Calculated properties

V_Ga⁰ (site 1 of 3) in Ba₂ZnIn₃Ga₄ in P4̄m2 (30-atom cell) was studied in GGA-PBEsol, where its density of states within about 0.4 eV of the Fermi level equals 0.364 states/eV per atom. Within r²SCAN, a RbHgTlCl₆(112̄0) slab in P312 (10.2 Å film) (remark: doubtful: it includes the strain energy of another functional's geometry) is found to have a surface energy of 0.14 J/m². Within GGA-PBEsol, Si_Ga in CuAu-ordered GaP₀.₅As₀.₅ (under +1% of biaxial strain in the (001) plane, 6.25% Si) is found to have a theoretical widest gap near the Fermi level of 0.887 eV and a theoretical gap between filled and empty levels of 0.000 eV. In the lab, undoped GaP0.5As0.5 (alloy, F-43m) shows a band gap of 2.0 eV (300 K). Within r²SCAN, V_Y⁰ (site 1 of 2) in CaY₃Si₈ in P4̄m2 (24-atom cell) is found to have a density of states within about 0.4 eV of the Fermi level of 0.297 states/eV per atom. a Zr₂Sn(100) slab in P4/nmm (6.1 Å film) was studied in HSE, where its theoretical band gap equals 0.00 eV. Co4In3Sn4Pb in Amm2 was studied in r²SCAN+rVV10, where its formation energy equals 0.09 eV per atom. A neutral Ga vacancy (site 2 of 4) in Ga4Al2P5As in P3m1 (36-atom cell) was studied in r²SCAN, where its mean outward shift of the defect site's first shell of neighbours equals -0.082 Å and its largest shift of a host atom equals 0.127 Å. Within r²SCAN, Al_Pt (next to 8 Pt and 4 W) in WPt₆Ni in P4/mmm (1 in 24) is found to have a lattice constant a of 3.932 Å, a lattice constant c of 7.663 Å, a mean distance from the doped site to its 12 nearest neighbours of 2.726 Å and a change in volume per atom of -0.017 %. A nanosheet of Sn₂NiF₆ in P3̄ (2 layers) was studied in rVV10, where its cleavage energy equals 0.55 J/m². V_Ca⁰ in Ca₂MnPd₉ in P4/mmm (24-atom cell) was studied in SOGGA11, where its density of states within about 0.4 eV of the Fermi level equals 0.943 states/eV per atom, its spin polarisation near the Fermi level equals 1.00 %, its net spin moment of the cell equals 9.312 μB and its largest spin moment on one atom equals 3.940 μB. Within MACE-MPA-0 (machine-learned potential), a Ca₂GaSi(010) slab in Amm2 (13.2 Å film) is found to have a surface energy of 0.84 J/m². Within Stillinger-Weber (force field), ordered Cd₀.₄Zn₀.₆Se₀.₁S₀.₃Te₀.₆ in Cm is found to have a bulk modulus of 61 GPa. Within HSE, a Ba₂SrPd(010) slab in Immm (6.1 Å film) is found to have a work function of 2.25 eV. NbMoSe₄ in C2/m was studied in r²SCAN (remark: doubtful: it includes the strain energy of another functional's geometry), where its formation energy equals -0.85 eV per atom. Ge_P (site 1 of 3) in AlB₄P₃As₂ in R3m (1 in 12) was studied in HSE, where its theoretical widest gap near the Fermi level equals 0.895 eV and its theoretical gap between filled and empty levels equals 0.000 eV. a ScW(100) slab in P4/nmm (11.2 Å film) was studied in r²SCAN, where its mean distance to the nearest neighbour equals 2.718 Å, its distance between the film's outermost nuclei equals 9.781 Å and its shortest distance between two atoms equals 2.488 Å. Within r²SCAN, Fe_Ni in WCo₂Ni in P4/mmm (1 in 8) is found to have a lattice constant a of 3.606 Å, a lattice constant c of 3.496 Å, a mean distance from the doped site to its 12 nearest neighbours of 2.516 Å and a change in volume per atom of -0.101 %. Within WC, an ordered Mg₀.₅Cd₀.₅S(010) slab in Pmmn (7.9 Å film) (remark: doubtful: it includes the strain energy of another functional's geometry) is found to have a surface energy of 0.54 J/m². Mn_Zn (site 2 of 2) in MgZn₂O₃ in P3̄m1 (1 in 16) was studied in r²SCAN, where its net spin moment of the cell equals 5 μB and its largest spin moment on one atom equals 4.360 μB. Within GGA-PBEsol, K_Ba in BaCaPtAl in R3m (1 in 7) is found to have a density of states within about 0.4 eV of the Fermi level of 0.851 states/eV per atom. a WGe₂(001) slab in Pnma (8.5 Å film) was studied in GGA-PBEsol, where its work function equals 4.22 eV. Cu₂CdGeS₃Te in Cm was studied in WC (remark: doubtful: it includes the strain energy of another functional's geometry), where its formation energy equals -0.33 eV per atom. Within HSE, a neutral Sb-on-Al antisite in InAlAsSb in P-4m2 (32-atom cell, from the pure elements) (remark: doubtful: it includes the strain energy of another functional's geometry) is found to have a formation energy of 2.19 eV. Within r²SCAN, an ordered Sn₀.₅Si₁.₅GeC(112̄0) slab in P3m1 (5.4 Å film) is found to have a work function of 4.82 eV. a Mg₄Ag₃Sn(112̄0) slab in R3̄m (7.1 Å film) was studied in GGA-PBEsol, where its density of states within about 0.2 eV of the Fermi level equals 0.302 states/eV per atom. Within rMS-RPBEl, Sb substituting for Sn (next to 3 Ni and 3 Pd) in PdAuNiSn2 in P3m1 (1 in 12) is found to have a density of states within about 0.4 eV of the Fermi level of 0.381 states/eV per atom. A slab model of the (0001) surface of NbCo₃ (about 14 Å thick, with Cu for the outermost Co) was studied in HSE, where its density of states within about 0.2 eV of the Fermi level equals 0.292 states/eV per atom, its spin polarisation near the Fermi level equals -17.42 % and its largest spin moment on one atom equals 1.242 μB. The (11-20) surface of AlSnS2 in R-3m (8.6 Å film) was studied in HISS, where its density of states within about 0.2 eV of the Fermi level equals 0.153 states/eV per atom. Within SevenNet-l3i5 (machine-learned potential), CrRh₅ in Cmmm is found to have a lowest optical phonon at the zone centre (negative if imaginary) of 95.21 cm⁻¹. Within r²SCAN, a Cd₃S₂Se(010) slab in Fdd2 (18.8 Å film) is found to have a surface energy of 0.41 J/m². a LiLuTe₂(112̄0) slab in P3̄m1 (8.4 Å film) was studied in r²SCAN, where its ionization energy equals 5.59 eV. Within r²SCAN, S_B in Nb₃B₂ in P4/mbm (1 in 12) is found to have a substitution energy of 0.15 eV.